Simulation summary

At the r2SCAN+D3(BJ) level, C8H6N2O2Se4 in P-1 (+0.8% biaxial strain in the (100) plane) shows a directionally averaged hole effective mass (harmonic mean) of 0.527 m₀, an energy relative to the unstrained structure of 0.060 meV atom⁻¹ and an average of the two in-plane principal stresses (tension taken as positive) of 0.097 GPa.

According to HSE06 hybrid DFT, ordered Ba0.5Ca0.5Mg2Bi2 in Cmme has a computed direct gap Eg,dir of 0.530 eV.

According to DFT (PBEsol), TaNbV2O6 in R3 has an E_f of -2.37 eV/atom.

According to LDA (VWN), Eu2AuGe in Fm-3m has a mean density of states in a window of roughly ±0.2 eV centred on EF of 2.909 states/eV per atom, an average Fermi velocity of 0.932 10⁵ m/s, a degree of spin polarisation around EF of 82.67 % and a maximum local spin moment of 6.646 μB.

According to WC, Co2AlSi2 in P-3m1 (-1% biaxial strain in the (0001) plane) has a mean density of states in a window of roughly ±0.2 eV centred on EF of 0.281 states/eV per atom.

According to DFT (PBEsol), NaCuC2 in P4/mmm has an average volume per atom of 17.0 Å³/atom.

At the PET-OMAD-S (machine-learned potential) level, LaAu4Ga3 in P4/mmm shows an E_f of -0.46 eV/atom.

At the DFT (PBEsol) level, AuPdIn2 in P3m1 shows an average volume per atom of 19.7 Å³/atom.

At the DFT (PBEsol) level, ordered LaAgAl0.5In0.5Ga2 in Pmm2 (remark: without LO-TO splitting) shows an ω_max(Γ) of 277 cm^-1.

According to r2SCAN+D3(BJ), C20H20F6O4PS12 in P-1 (+0.75% uniaxial strain along [010]) has an average volume per atom of 11.7 Å³/atom. In the lab, unstrained C20H20F6O4PS12 (P-1) shows a volume of 12.20 Å³/atom (293 K, diffraction).

According to HSE06 hybrid DFT, SrAu3Al2 in P6/mmm has an E_f of -0.56 eV/atom.

According to mTASK, Ga5AgSeS7 in R3m has a computed bandgap of 1.01 eV.